{"compound": "stishovite (SiO2)", "space_group": "P42/mnm", "observed": "optical gap = 8.75 eV (single crystal, 290 K, optical absorption threshold)", "method": "PBE0", "calculated E_g [eV]": 8.06}
{"compound": "CSi3", "space_group": "P3m1", "method": "GGA-PBEsol", "mean atomic volume [Å³/atom]": 14.5}